1. Hg₆SSe₂Te₃ (Pmm2, no. 25): PET-OMAD-S (machine-learned potential) ΔHf -0.15 eV/atom
2. GaBN₂ (P-4m2, no. 115), +2% uniaxial strain along [110], other dimensions held: DFT (LDA) calculated energy band gap 3.03 eV
3. Ti₃TaAl₂N₂ (P-3m1, no. 164), -1% uniaxial strain along [11-20]: DFT-PBEsol DOS within ~0.4 eV of EF 0.386 states/eV per atom, ΔE vs. the undeformed cell 1.193 meV/atom, axial stress under uniaxial loading (tensile positive) -3.015 GPa
4. FeCoPdNi (P2/m): WC DOS within ~0.2 eV of EF 0.910 states/eV per atom, Fermi velocity averaged over the Fermi surface 3.229 10⁵ m/s, spin polarization P close to the Fermi level -68.17 %, maximum local spin moment 2.899 μ_B
5. GaAl₄P₅ (I-4m2, no. 119): mTASK hole effective mass (harmonic mean over directions) 0.373 m_0
6. InAl₅As₄P₂ (P3m1, no. 156), at 4 GPa: hybrid DFT (HSE06) onset of the high-absorption region (α ≥ 10/μm) 3.666 eV, reflectance at 589 nm 24.41 %, real refractive index (589 nm) 2.953, extinction coefficient k at 589 nm 0.000, real refractive index (193 nm) 2.117, extinction coefficient k at 193 nm 2.978
7. Y₃Mn₂In₃ (P-62m, no. 189): hybrid DFT (HSE06) (remark: doubtful) volume per atom 25.3 Å^3/atom
8. VPt₃ (Pm-3m, no. 221): SevenNet-0 (machine-learned potential) ΔHf -0.46 eV/atom; vs measured: VPt3 (I4/mmm): formation enthalpy = -110 kJ/mol (direct synthesis calorimetry at 1473 K)
9. Sr₂NiTaO₆ (Fm-3m, no. 225), spins alternating (111) planes: DFT (r2SCAN) calculated density 7.041 g cm⁻³, average nearest-neighbor distance 2.115 Å
10. Ni2Fe (P2/m), +5.4% shear strain between [010] and [001]: optPBE-vdW magnetic moment 1.27 μ_B/atom; vs measured: unstrained Ni2Fe (alloy, Fm-3m): saturation moment per atom = 1.444 μB (2 K, SQUID)
11. SrHg₄Ge₃ (P4/mmm, no. 123): HSE12s+SOC calculated energy band gap 0.00 eV
12. Mg2ZnO3 (I4/mmm), -1% biaxial strain in the (100) plane: DFT-PBEsol c 12.55 Å, calculated density 4.795 g cm⁻³, average nearest-neighbor distance 2.086 Å, smallest first-neighbour distance of magnesium 2.077 Å, maximum first-shell Mg–neighbour separation r_max 2.115 Å, strain perpendicular to the (100) plane 0.604 %
13. CoPt₂Zn (P4mm, no. 99), on the lattice of CoNi2Zn: hybrid DFT (HSE06) DOS within ~0.2 eV of EF 0.273 states/eV per atom, spin polarization P close to the Fermi level -13.84 %, maximum local spin moment 2.073 μ_B
14. Zr₆CrSb₂ (P-62m, no. 189): DFT-PBEsol lowest ω_opt(Γ) (< 0 if imaginary) 86.28 cm^-1
15. CrBi₄Te₇ (C2/m, no. 12), +1.6% biaxial strain in the (010) plane, other dimensions held: DFT (r2SCAN) magnetic moment 0.33 μ_B/atom
16. Mo₄MnGaSe₈ (F-43m, no. 216): DFT (r2SCAN) DOS within ~0.4 eV of EF 0.480 states/eV per atom, spin polarization P close to the Fermi level -84.13 %, maximum local spin moment 3.296 μ_B
17. TiAgAl₃ (P3m1, no. 156), at 5 GPa: PBEsol+DMFT long-time d-shell moment in the paramagnet (maximum over sites) 0.265 μ_B, largest equal-time local magnetic moment of any d shell 1.710 μ_B, quasiparticle mass enhancement 1.164
18. NaCdAsO₄ (I-4, no. 82): DFT (r2SCAN) hole effective mass (harmonic mean over directions) 5.240 m_0
19. C₁₀H₅Cl₂NO₂ (P-1, no. 2): rVV10 volume per atom 11.2 Å^3/atom; vs measured: volume = 11.82 Å³/atom (173 K, diffraction)
20. MnFe₄Al₃ (P4/mmm, no. 123), -1% uniaxial strain along [001]: HISS (remark: doubtful: it relaxed to a cell whose proportions differ from the given one's by over 8%) calculated energy band gap 0.00 eV
21. ScNi₂InN (P4/mmm, no. 123): BEEF-vdW DOS within ~0.2 eV of EF 0.704 states/eV per atom, modulus of rigidity (Hill average) 49.66 GPa, Hill Young's modulus EH 131.6 GPa, stiffness matrix element C11 167.8 GPa, stiffness matrix element C12 111.6 GPa, stiffness matrix element C13 66.87 GPa
22. Pd₂Au₂In₃Sn (Pmm2, no. 25): PET-OMat-S (machine-learned potential) lowest ω_opt(Γ) (< 0 if imaginary) 21.88 cm^-1
23. Pb₂P₂O₇ (C2/m, no. 12): DFT (r2SCAN) hole effective mass (harmonic mean over directions) 0.814 m_0, median energy of optical transitions 8.775 eV
24. Ga₂Se₂Te (I4₁md, no. 109), +1.5% biaxial strain in the (001) plane, other dimensions held: evGW0@r2SCAN calculated smallest valence-to-conduction band gap at the same k-point 3.180 eV
25. C3Cl3N3 (C2/c): r2SCAN+D3(BJ) electron band mass 2.16 m_0
26. ZrTe₂ (I-42d, no. 122): M06-HF calculated energy band gap 5.65 eV
27. Pt3Cu2 (R-3m), at 5 GPa: HISS calculated energy band gap 0.00 eV
28. Ti₅ZnSn₂ (I4/mmm, no. 139), on the lattice of Ti5ZnGa2: DFT (r2SCAN) average nearest-neighbor distance 2.752 Å, ⟨d⟩ from the Sn site to its 12 NNs 2.880 Å
29. NbRu₂Al (P4/mmm, no. 123): MACE-MPA-0 (machine-learned potential) (remark: without LO-TO splitting) highest optical phonon frequency at Γ 350 cm^-1
30. IrPt₂CoAl₄ (Cmmm, no. 65): BLYP calculated energy band gap 0.00 eV
31. NiAuCuIn (P4222): optB88-vdW DOS within ~0.4 eV of EF 0.421 states/eV per atom
32. Zr₅Cu₂Zn (I4/mmm, no. 139): DFT-PBEsol ΔHf -0.13 eV/atom